DFT-HSE06 gives distrontium cuprate [#71] (-1.2% (001) biaxial strain) a calculated VBM–CBM gap of 0.00 eV. Experimentally, unstrained Sr2CuO3 (single-chain cuprate, Immm) has a band gap of 1.5 eV.